Simulation summary

We ran DFT (r2SCAN) on triclinic Ni6Fe4CoPt (P1, no. 1) and found that its volume is 11.5 Å³/atom.
We ran DFT-PBEsol on In3GaSb4 (Fmm2) and found that its volume is 33.0 Å³/atom.
We ran PET-MAD-S 1.6 (machine-learned potential) on monoclinic Ca3PdCu (P21/m, no. 11) and found that its volume is 25.9 Å³/atom.
We ran hybrid DFT (HSE06) on monoclinic SrSbO3 (C2/m, no. 12) and found that its volume is 14.3 Å³/atom.
We ran MACE-MPA-0 (machine-learned potential) on rock-salt SrTe and found that its volume is 37.9 Å³/atom.
When Ga6Te3SeS2 (Cm) is calculated with r2SCAN+D3(BJ), the volume is 27.3 Å³/atom.
When tetragonal La2BiTe (I41/amd, no. 141) is calculated with PET-MAD-S 1.6 (machine-learned potential), the volume is 35.5 Å³/atom.
When MoVC2 (P-3m1) is calculated with DFT (LDA), the volume is 9.5 Å³/atom.
We ran OFR2 on orthorhombic Hf4Bi3Sb5 (Fmm2, no. 42) and found that its volume is 24.6 Å³/atom.
We ran DFT-PBEsol on monoclinic Rb2In2As2O (C2/m, no. 12) and found that its volume is 27.1 Å³/atom.
When tetragonal Rh5CoAl4 (P4/mmm, no. 123) is calculated with DFT (r2SCAN), the volume is 13.1 Å³/atom.
We ran rVV10 on HfTe5 (Cm) and found that its volume is 33.4 Å³/atom. In the lab, HfTe5 (Cmcm) shows a volume of 32.95 Å³/atom (diffraction).
When tetragonal BeCdSnPbAs4 (I-4, no. 82) is calculated with DFT-PBEsol, the volume is 25.3 Å³/atom.
When CsRbIn2O2 (P1) is calculated with DFT (LDA), the volume is 24.4 Å³/atom.
We ran hybrid DFT (HSE06) on tetragonal TiV5Cr2 (I4/mmm, no. 139) and found that its volume is 12.9 Å³/atom.
We ran DFT (r2SCAN) on Mg5Rh6Te (Cmmm) and found that its volume is 15.0 Å³/atom.
We ran r2SCAN+D3(BJ)-ATM on MgGaAs (C2) and found that its volume is 22.1 Å³/atom.
We ran DFT (r2SCAN) on monoclinic AuSbTe (C2/c, no. 15) and found that its volume is 28.4 Å³/atom.
We ran r2SCAN+D3(BJ)-ATM on rhombohedral InAl4AsSb4 (R3m, no. 160) and found that its volume is 28.8 Å³/atom.
When Y2MnSe2S2 (Imma) is calculated with PET-OMat-S (machine-learned potential), the volume is 26.0 Å³/atom.
When orthorhombic Mg5Pt6Al (Immm, no. 71) is calculated with DFT (r2SCAN), the volume is 15.2 Å³/atom.
We ran DFT-PBEsol on HfSiSe4 (I41/a) and found that its volume is 21.4 Å³/atom.
When monoclinic Sb2Sc2Se3Te3 (Cm, no. 8) is calculated with r2SCAN+D3(BJ), the volume is 27.9 Å³/atom.
When triclinic Al4B4P2Sb5As (P1, no. 1) is calculated with PET-MAD-S 1.6 (machine-learned potential), the volume is 20.6 Å³/atom.